DFT results

crystal & symmetry & case & experiment & theory & remark & top zone-centre optical mode [cm-1] \\
\hline
rocksalt NaCl & - & - & NaCl (Fm-3m): highest zone-centre phonon = 164 cm⁻¹ (film, far-infrared transmission) & PBEsol & without LO-TO splitting & 169 \\
Ba5TaSb3O15 & P3m1 & - & - & MACE-MPA-0 (machine-learned potential) & without LO-TO splitting & 735 \\
rhombohedral Au1 Ba4 Li3 Pd4 Zn4 & R3m, rhombohedral & - & - & PET-OMat-S (machine-learned potential) & without LO-TO splitting & 332 \\
SbGaO2Se & P4mm & - & - & MACE-MPA-0 (machine-learned potential) & without LO-TO splitting & 434 \\
tetragonal CsBaP (cesium barium phosphide) & P4/nmm, tetragonal & - & - & PBEsol & without LO-TO splitting & 200 \\
hexagonal Sc3CuSnSe7 (scandium copper tin selenide) & P6_3, hexagonal & - & - & MACE-MPA-0 (machine-learned potential) & without LO-TO splitting & 246 \\
tetragonal ZrPt2Sn intermetallic & P4_2/mmc, tetragonal & - & - & SevenNet-0 (machine-learned potential) & doubtful: it relaxed to a cell whose proportions differ from the given one's by over 8%; without LO-TO splitting & 203 \\
trigonal ordered SbP1.5As0.5Ga & P3m1, trigonal & - & - & PET-OMAD-S (machine-learned potential) & without LO-TO splitting & 375 \\
tetragonal ScCu2O4 (scandium copper oxide) & I4_1/a, tetragonal & - & - & SevenNet-l3i5 (machine-learned potential) & without LO-TO splitting & 600 \\
Ca3Fe2O4Cl2 & I4/mmm & - & - & PBEsol & without LO-TO splitting & 571 \\
Sc2GeO4 & Fd-3m & - & - & PBEsol & without LO-TO splitting & 561 \\
tetragonal B2 C1 Rh2 Y1 & I4/mmm, tetragonal & pressurized to 20 GPa & - & HSE06 & without LO-TO splitting & 1419 \\